GGA-PBE predicts that copper germanium telluride (Imm2, #44) ((100) biaxial strain, ε = -2%) has a DOS near EF (about ±0.2 eV) of 0.203 states/eV per atom.
SevenNet-l3i5 (machine-learned potential) predicts that Pb4S3Se (C2/m, #12) has a frequency of the lowest Γ-point optical mode (negative values denote imaginary frequencies) of 23.10 cm-1.
r²SCAN gives Li2BiNbO6 (Fm-3m, #225) a formation energy from the elements of -1.85 eV/atom.
MACE-MPA-0 (machine-learned potential) gives Ag2LiScF6 (Fm-3m, #225) (at a pressure of 6 GPa) a polycrystalline P-wave velocity of 4.972 km s⁻¹, a transverse elastic wave velocity in the polycrystal of 2.487 km s⁻¹ and a θD^el of 361.5 K.
BLYP predicts that CdZnTe2 (P3m1, #156) ((0001) biaxial strain, ε = +1%) has a hole effective mass (harmonic mean over directions) of 0.106 m_e, an E_strained − E_unstrained of 1.164 meV atom⁻¹ and an average in-plane stress (σxx + σyy)/2 (tensile > 0) of 0.625 GPa.
PET-OMAD-S (machine-learned potential) gives Ge3Si3N8 (Imm2) (+1.5% uniaxial strain along [100]) an atomic volume of 9.2 Å³ per atom.
GGA-PBEsol predicts that Co3Ni4Cu3 (P3m1, #156) ((0001) biaxial strain, ε = -1%) has an a-axis lattice constant of 2.442 Å, a c lattice constant of 20.35 Å, a ρ of 9.512 g/cm3, a nearest-neighbor distance averaged over all atoms of 2.430 Å, a minimum first-shell coordination distance d_min of Co of 2.397 Å and a first-shell Co bond distance (max.) of 2.530 Å.
GGA-PBE gives KBiHf2O6 (Amm2, #38) a calculated energy band gap of 3.47 eV.
SevenNet-0 (machine-learned potential) gives SrPbTi2O6 (Fm-3m, #225) (remark: without LO-TO splitting) an ω_max(Γ) of 784 cm-1.
r2SCAN+D3(BJ) predicts that 1T'-TaTe2 (C2/m) (-0.5% biaxial strain in the (001) plane) has an atomic volume of 26.3 Å³ per atom. When unstrained TaTe2 (C2/m) is measured, the volume is 26.32 Å³/atom (diffraction).
Stillinger-Weber (force field) predicts that Cd2HgS3 (Imm2, #44) ((001) biaxial strain, ε = -0.75%) (remark: without LO-TO splitting) has an ω_max(Γ) of 377 cm-1.
RPBE predicts that CdHg4ZnSe6 (Cm, #8) (with the lattice vectors of CdHg4ZnS6) has a calculated energy band gap of 0.55 eV.